Calculated properties

Crystal & Space group & Case & Functional & Remark & Result & measured \\
\hline
Ta$_{4}$WRu & P4/mmm & - & r2SCAN & - & phonon-induced electrical resistivity parallel to the basal plane at 300 K 9.344 μΩ-cm; phonon-limited electrical resistivity ρ$_{c}$ at 300 K 19.20 μΩ-cm; electron-phonon coupling constant λ 0.380; electron MFP at 300 K 11.93 nm & - \\
Mo4AlGeC2 & P-6m2 & - & r2SCAN & - & phonon-induced electrical resistivity parallel to the basal plane at 300 K 29.27 μΩ-cm; phonon-limited electrical resistivity ρ$_{c}$ at 300 K 264.8 μΩ-cm; electron-phonon coupling constant λ 0.933; electron MFP at 300 K 2.885 nm & - \\
Ca2MgY & P4mm & - & r2SCAN & - & phonon-induced electrical resistivity parallel to the basal plane at 300 K 46.43 μΩ-cm; phonon-limited electrical resistivity ρ$_{c}$ at 300 K 39.00 μΩ-cm; electron-phonon coupling constant λ 0.311; electron MFP at 300 K 4.823 nm & - \\
W2AlC & P63/mmc & - & PBEsol & - & phonon-induced electrical resistivity parallel to the basal plane at 300 K 25.87 μΩ-cm; phonon-limited electrical resistivity ρ$_{c}$ at 300 K 46.95 μΩ-cm; electron-phonon coupling constant λ 0.731; electron MFP at 300 K 3.453 nm & - \\
CaPd2PSb & I4mm & - & r2SCAN & - & phonon-induced electrical resistivity parallel to the basal plane at 300 K 35.82 μΩ-cm; phonon-limited electrical resistivity ρ$_{c}$ at 300 K 17.81 μΩ-cm; electron-phonon coupling constant λ 0.521; electron MFP at 300 K 5.996 nm & - \\
ZnAgCu & P3m1 & - & r2SCAN & - & phonon-induced electrical resistivity parallel to the basal plane at 300 K 5.077 μΩ-cm; phonon-limited electrical resistivity ρ$_{c}$ at 300 K 4.458 μΩ-cm; electron-phonon coupling constant λ 0.328 & - \\
IrAl$_{3}$ & P-3m1 & - & PBEsol & - & phonon-induced electrical resistivity parallel to the basal plane at 300 K 11.13 μΩ-cm; phonon-limited electrical resistivity ρ$_{c}$ at 300 K 11.60 μΩ-cm; electron-phonon coupling constant λ 0.446; electron MFP at 300 K 10.07 nm & - \\
CaIn$_{3}$Zn & I4mm & - & r2SCAN & - & phonon-induced electrical resistivity parallel to the basal plane at 300 K 9.558 μΩ-cm; phonon-limited electrical resistivity ρ$_{c}$ at 300 K 41.10 μΩ-cm; electron-phonon coupling constant λ 0.274; electron MFP at 300 K 18.70 nm & - \\
HfZrTiN$_{3}$ & P6$_{3}$mc & - & r2SCAN & - & phonon-induced electrical resistivity parallel to the basal plane at 300 K 48.80 μΩ-cm; phonon-limited electrical resistivity ρ$_{c}$ at 300 K 11.87 μΩ-cm; electron-phonon coupling constant λ 0.459; electron MFP at 300 K 6.214 nm & - \\
TiWCAs & P6$_{3}$mc & - & r2SCAN & - & phonon-induced electrical resistivity parallel to the basal plane at 300 K 34.09 μΩ-cm; phonon-limited electrical resistivity ρ$_{c}$ at 300 K 25.28 μΩ-cm; electron-phonon coupling constant λ 0.638; electron MFP at 300 K 4.155 nm & - \\
Hf$_{2}$Ag & I4/mmm & - & PBEsol & - & phonon-induced electrical resistivity parallel to the basal plane at 300 K 19.95 μΩ-cm; phonon-limited electrical resistivity ρ$_{c}$ at 300 K 16.46 μΩ-cm; electron-phonon coupling constant λ 0.222; electron MFP at 300 K 11.42 nm & - \\
Pt$_{2}$CuSi & P4/mmm & - & r2SCAN & - & phonon-induced electrical resistivity parallel to the basal plane at 300 K 17.48 μΩ-cm; phonon-limited electrical resistivity ρ$_{c}$ at 300 K 13.52 μΩ-cm; electron-phonon coupling constant λ 0.562; electron MFP at 300 K 8.496 nm & - \\
YIrInGa$_{4}$ & P4/mmm & - & r2SCAN & - & phonon-induced electrical resistivity parallel to the basal plane at 300 K 15.33 μΩ-cm; phonon-limited electrical resistivity ρ$_{c}$ at 300 K 23.30 μΩ-cm; electron-phonon coupling constant λ 0.342; electron MFP at 300 K 11.04 nm & - \\
RuNi$_{3}$Si$_{8}$ & Pm-3m & +2.4% biaxial strain in the (001) plane, other dimensions held & PBEsol & - & phonon-induced electrical resistivity parallel to the basal plane at 300 K 14.54 μΩ-cm; phonon-limited electrical resistivity ρ$_{c}$ at 300 K 14.83 μΩ-cm; electron-phonon coupling constant λ 0.264; electron MFP at 300 K 14.58 nm & - \\
Y$_{3}$C & R-3c & on the lattice of Y3O & r2SCAN & doubtful & phonon-induced electrical resistivity parallel to the basal plane at 300 K 258.5 μΩ-cm; phonon-limited electrical resistivity ρ$_{c}$ at 300 K 226.9 μΩ-cm; electron-phonon coupling constant λ 1.346; electron MFP at 300 K 0.911 nm & - \\
MgV$_{2}$Ga$_{4}$ & I4/mmm & - & r2SCAN & - & phonon-induced electrical resistivity parallel to the basal plane at 300 K 31.64 μΩ-cm; phonon-limited electrical resistivity ρ$_{c}$ at 300 K 21.45 μΩ-cm; electron-phonon coupling constant λ 0.345; electron MFP at 300 K 6.646 nm & - \\
ZrRu$_{2}$Si$_{2}$ & I4/mmm & on the lattice of ZrNi2Si2 & PBEsol & - & phonon-induced electrical resistivity parallel to the basal plane at 300 K 16.19 μΩ-cm; phonon-limited electrical resistivity ρ$_{c}$ at 300 K 10.62 μΩ-cm; electron-phonon coupling constant λ 0.472; electron MFP at 300 K 5.917 nm & - \\
Y3Ir2Cu & P4/mmm & - & r2SCAN & - & phonon-induced electrical resistivity parallel to the basal plane at 300 K 13.23 μΩ-cm; phonon-limited electrical resistivity ρ$_{c}$ at 300 K 18.43 μΩ-cm; electron MFP at 300 K 10.52 nm & - \\
SrMgZn$_{2}$Ga$_{2}$ & P-3m1 & - & r2SCAN & - & phonon-induced electrical resistivity parallel to the basal plane at 300 K 17.17 μΩ-cm; phonon-limited electrical resistivity ρ$_{c}$ at 300 K 27.69 μΩ-cm; electron-phonon coupling constant λ 0.436; electron MFP at 300 K 8.914 nm & - \\
TiRhP & P-62m & - & PBEsol & doubtful & phonon-induced electrical resistivity parallel to the basal plane at 300 K 129.2 μΩ-cm; phonon-limited electrical resistivity ρ$_{c}$ at 300 K 95.24 μΩ-cm; electron-phonon coupling constant λ 0.378; electron MFP at 300 K 3.018 nm & - \\
CuRh$_{3}$ & P4/mmm & on the lattice of IrRh3 & r2SCAN & - & phonon-induced electrical resistivity parallel to the basal plane at 300 K 7.255 μΩ-cm; phonon-limited electrical resistivity ρ$_{c}$ at 300 K 8.924 μΩ-cm; electron-phonon coupling constant λ 0.256; electron MFP at 300 K 8.712 nm & - \\
Ag2Cu & P4/mmm & - & PBEsol & - & phonon-induced electrical resistivity parallel to the basal plane at 300 K 2.364 μΩ-cm; phonon-limited electrical resistivity ρ$_{c}$ at 300 K 2.280 μΩ-cm; electron-phonon coupling constant λ 0.151; electron MFP at 300 K 37.01 nm & - \\
Zr$_{2}$AsP & R3m & - & PBEsol & doubtful & phonon-induced electrical resistivity parallel to the basal plane at 300 K 28.53 μΩ-cm; phonon-limited electrical resistivity ρ$_{c}$ at 300 K 74.67 μΩ-cm; electron-phonon coupling constant λ 0.086; electron MFP at 300 K 18.02 nm & - \\
211 MAX phase V$_{2}$AlC & - & - & PBEsol & - & phonon-induced electrical resistivity parallel to the basal plane at 300 K 12.22 μΩ-cm; phonon-limited electrical resistivity ρ$_{c}$ at 300 K 47.69 μΩ-cm; electron-phonon coupling constant λ 0.258; electron MFP at 300 K 8.124 nm & resistivity 25 μΩ cm (300 K), resistivity 25 μΩ cm (211 MAX phase, 300 K) \\
Nb$_{5}$W$_{3}$ & P4/mmm & - & r2SCAN & - & phonon-induced electrical resistivity parallel to the basal plane at 300 K 8.904 μΩ-cm; phonon-limited electrical resistivity ρ$_{c}$ at 300 K 14.73 μΩ-cm; electron-phonon coupling constant λ 0.635; electron MFP at 300 K 7.521 nm & - \\
Hf$_{2}$Zr$_{3}$TiN$_{6}$ & P-62m & - & r2SCAN & - & phonon-induced electrical resistivity parallel to the basal plane at 300 K 42.19 μΩ-cm; phonon-limited electrical resistivity ρ$_{c}$ at 300 K 13.51 μΩ-cm; electron-phonon coupling constant λ 0.479; electron MFP at 300 K 6.461 nm & - \\
SrAuCuSi$_{2}$ & I-4m2 & - & r2SCAN & - & phonon-induced electrical resistivity parallel to the basal plane at 300 K 15.95 μΩ-cm; phonon-limited electrical resistivity ρ$_{c}$ at 300 K 10.29 μΩ-cm; electron-phonon coupling constant λ 0.358; electron MFP at 300 K 10.66 nm & - \\
AgNi2Si & I4/mcm & - & r2SCAN & - & phonon-induced electrical resistivity parallel to the basal plane at 300 K 23.66 μΩ-cm; phonon-limited electrical resistivity ρ$_{c}$ at 300 K 10.08 μΩ-cm; electron-phonon coupling constant λ 0.280; electron MFP at 300 K 8.057 nm & - \\
Cu & - & -2% uniaxial strain along [001] & r2SCAN & - & phonon-induced electrical resistivity parallel to the basal plane at 300 K 1.669 μΩ-cm; phonon-limited electrical resistivity ρ$_{c}$ at 300 K 1.686 μΩ-cm; electron-phonon coupling constant λ 0.126; electron MFP at 300 K 40.71 nm & unstrained Cu (Fm-3m): electron–phonon coupling constant 0.08 (femtosecond pump-probe reflectivity); unstrained Cu (cubic, Fm-3m): resistivity 1.68 μΩ cm (293 K); unstrained Cu (fcc, Fm-3m): resistivity 1.7 μΩ cm (bulk) \\
BaSrIrGa & R3m & - & PBEsol & doubtful & phonon-induced electrical resistivity parallel to the basal plane at 300 K 96.53 μΩ-cm; phonon-limited electrical resistivity ρ$_{c}$ at 300 K 89.56 μΩ-cm; electron-phonon coupling constant λ 0.461; electron MFP at 300 K 5.515 nm & - \\
LaSi$_{2}$ & P6/mmm & - & PBEsol & - & phonon-induced electrical resistivity parallel to the basal plane at 300 K 23.69 μΩ-cm; phonon-limited electrical resistivity ρ$_{c}$ at 300 K 48.73 μΩ-cm; electron-phonon coupling constant λ 0.987; electron MFP at 300 K 3.317 nm & LaSi2 (I41/amd): resistivity 236 μΩ cm (293 K); LaSi2 (tetragonal, I41/amd): resistivity 236 μΩ cm \\
MgLaCd$_{2}$ & R-3m & on the lattice of MgLaAg2 & PBEsol & - & phonon-induced electrical resistivity parallel to the basal plane at 300 K 38.44 μΩ-cm; phonon-limited electrical resistivity ρ$_{c}$ at 300 K 35.68 μΩ-cm; electron-phonon coupling constant λ 0.573; electron MFP at 300 K 4.631 nm & - \\